Calculated properties

Q: What does DFT-LDA give for tetragonal ditantalum silicide [I4/mcm]?
A: The total DOS at the Fermi energy is 0.528 states/eV per atom.

Q: What does MACE-MPA-0 (machine-learned potential) give for orthorhombic HfO4Sn [Cmmm]?
A: The mean atomic volume is 12.7 Å^3/atom.

Task: estimate the PBE0@PBE result for a 2D sheet of MgO2Pb (+1.5% biaxial strain in its plane).
Answer: computed band-gap energy 4.44 eV

Task: estimate the MACE-MPA-0 (machine-learned potential) result for tetragonal ordered AlP0.5Sb0.5 [P-4m2].
Answer: lowest zone-centre optic mode frequency (negative when imaginary) 104.8 cm^-1

Q: What does r²SCAN give for orthorhombic Co2NiSi6 [Cmcm]?
A: The electronic density of states near the Fermi level (within about 0.4 eV) is 0.252 states/eV per atom.

Q: What does GGA-PBE give for rhombohedral GaIn3P3Sb [R3m] (-0.5% biaxial strain in the (0001) plane)?
A: The mean atomic volume is 27.1 Å^3/atom.

Q: What does PET-OMat-S (machine-learned potential) give for Co3Fe [P-3m1]?
A: The mean atomic volume is 11.0 Å^3/atom.

Task: estimate the Stillinger-Weber (force field) result for trigonal Hg2S3TeZn2 [P3m1].
Answer: mean atomic volume 24.2 Å^3/atom

Q: What does r²SCAN give for monoclinic HfO4V [Pc] (-1% biaxial strain in the (001) plane)?
A: The maximum local spin moment is 1.008 Bohr magnetons, the strain-induced change in total energy is 2.827 meV/atom and the mean in-plane normal stress in the tension-positive convention is -4.037 GPa.

Q: What does DFT-LDA give for trigonal CdMnS2 [P3m1] (on the lattice of CdMnSe2)?
A: The magnetization M is 1.25 μB/atom.

In the lab, MgTe (P63mc) shows a volume of 32.42 Å³/atom (diffraction).
Q: What does r2SCAN+rVV10 give for wurtzite MgTe [P63mc]?
A: The mean atomic volume is 33.4 Å^3/atom.

Q: What does WC give for Sr2SmIn [Fm-3m]?
A: The magnetization M is 1.67 μB/atom.

Q: What does GGA-PBE give for Hf2CoNi2Si4 [Imm2]?
A: The cell length a is 3.866 angstrom, the b is 6.505 angstrom, the lattice parameter c is 11.15 angstrom, the crystal density is 7.648 g cm⁻³, the mean NN distance is 2.404 angstrom and the distance from nickel to the closest atom in its first coordination shell is 2.347 angstrom.

Q: What does MACE-MPA-0 (machine-learned potential) give for monoclinic CHf4P5Zr2 [Cm] (remark: without LO-TO splitting)?
A: The maximum zone-center phonon frequency (no LO-TO splitting) is 427 cm^-1.

Q: What does SevenNet-0 (machine-learned potential) give for WAs2 [P6222]?
A: The formation enthalpy is 0.31 eV per atom.

Q: What does GGA-PBEsol give for GeSiC2 [R3m]?
A: The lowest zone-centre optic mode frequency (negative when imaginary) is 202.5 cm^-1.

Task: estimate the GGA-PBEsol result for Ba2HfZrO6 [P4/mmm] (at 6 GPa).
Answer: electron effective mass m* 0.47 mₑ

Q: What does GGA-PBEsol give for MoWN2 [P-6m2] (+1% biaxial strain in the (0001) plane)?
A: The lattice strain perpendicular to the (0001) planes is -0.634 %.

Q: What does MS2 give for Pd2InBi [Pmn21]?
A: The electronic density of states near the Fermi level (within about 0.2 eV) is 0.429 states/eV per atom.

Q: What does r²SCAN give for ε-tantalum mononitride [P-62m] (-0.75% biaxial strain in the (10-10) plane)?
A: The electronic density of states near the Fermi level (within about 0.2 eV) is 0.084 states/eV per atom, the strain-induced change in total energy is 2.827 meV/atom and the mean in-plane normal stress in the tension-positive convention is -5.126 GPa.

Q: What does HSEsol give for a 2D sheet of HfS2Se2Sn (remark: doubtful)?
A: The E_vac − E_CBM is 6.16 eV.

Q: What does r2SCAN+rVV10 give for cubic HfO6PbSr2 [Fm-3m]?
A: The arithmetic mean of the Voigt and Reuss shear moduli is 82.88 GPa, the E_VRH is 211.5 GPa, the C11 is 303.5 GPa, the C12 is 84.43 GPa and the C44 is 68.70 GPa.

Q: What does PET-MAD-S 1.6 (machine-learned potential) give for rhombohedral Al6As7Ga [R3m]?
A: The bulk elastic modulus is 68 GPa.

Q: What does PBE+U give for trigonal KO8Re2V [P-3m1]?
A: The mean atomic volume is 18.1 Å^3/atom.